First-principles data

Calculations on PdSbSeTa₆ in P4mm, No. 99 with rev-vdW-DF2 yield a density of 13.61 g/cm³, an energy above competing phases of 25 meV/atom and a states at Fermi level of 0.56 per eV per atom.
Calculations on AgO₆SbTe in P3̄1c, No. 163 (face: (0 0 1)) with r²SCAN yield a share of the equilibrium shape on {0001} of 46 %.
Calculations on kesterite Ag₂CdS₄Sn with evGW0 yield a calculated band gap of 1.64 eV.
With r²SCAN, we obtain for 15R-ZnS in R3m a volume of 19.6 Å³ per atom. Measurements on ZnS (R3m) find a volume of 19.85 Å³/atom (15-layer polytype, diffraction).
With PBEsol ΔSCF, scaled to measurement, we obtain for CaLi₄N₆Si₂Sr₂ in C2/m, No. 12 an estimated energy of Ce³⁺'s lowest 4f-5d absorption of 2.40 eV.
Calculations on MoO₂₈PaTa₃Y₁₁ in P2, No. 3 with r²SCAN yield a bulk modulus of 159 GPa.
With an optimally tuned hybrid with spin-orbit coupling, we obtain for Mg3SiTe in P63mc a calculated band gap of 1.23 eV.
With r²SCAN, we obtain for Br₄K₂Sr in Pbam, No. 55 a volume of 36.8 Å³ per atom.